DFT results

Q: What does G0W0@r2SCAN give for AgBiP2S6 in P-1 (on the r2SCAN+rVV10 structure)?
A: The theoretical VBM–CBM gap is 2.11 eV.
In the lab, it shows a band gap of 1.7 eV (powder, 295 K, diffuse reflectance).

Q: What does HSE06+D3 give for MgSrF4 in #4?
A: The theoretical VBM–CBM gap is 9.19 eV.

Q: What does G0W0@PBE give for cristobalite-type BPO4 in I-4 (on the r2SCAN structure)?
A: The theoretical min. direct gap is 11.18 eV.

Q: What does RPBE give for half-Heusler BiPdGd?
A: The theoretical VBM–CBM gap is 0.00 eV.
In the lab, it shows a band gap of 0.08 eV (polycrystal, Arrhenius slope of high-temperature resistivity).

Q: What does optB86b-vdW give for C40 NbSi2 in P6222?
A: The total magnetic moment per atom is 0.00 μ_B/atom.

Task: estimate the OFR2 result for alpha-Co2Si.
Answer: Co spin magnetic moment m_s 0.69 μB

Q: What does BLYP give for CoP2 in #14?
A: The atomic volume is 14.0 Å3/atom.

Task: estimate the revPBE result for rock-salt LiBr.
Answer: a-axis lattice constant 5.611 Å
In experiments on LiBr (Fm-3m), a = 5.5 Å (rock-salt, powder X-ray diffraction).

Q: What does r2SCAN+rVV10 give for InCuTe2 in #122?
A: The elastic constant C33 is 69.4 GPa, the elastic constant C44 is 29.9 GPa and the elastic constant C66 is 30.3 GPa.

Task: estimate the CAM-B3LYP result for perovskite ScPrO3 (on the r2SCAN structure) (remark: 4f levels left out).
Answer: theoretical min. direct gap 9.30 eV
As measured, ScPrO3 (Pnma) has a band gap of 4.74 eV.

Task: estimate the B3LYP result for half-Heusler SnNiHf in #216.
Answer: elastic constant C33 235 GPa, elastic constant C44 75.7 GPa and elastic constant C66 75.7 GPa

Q: What does r2SCAN+D4 give for wolframite-type WFeO4?
A: The Fe spin magnetic moment m_s is 3.40 μB.
Experimentally, it has an ordered moment of 4.75 μB (for Fe, 30 K, neutron powder diffraction).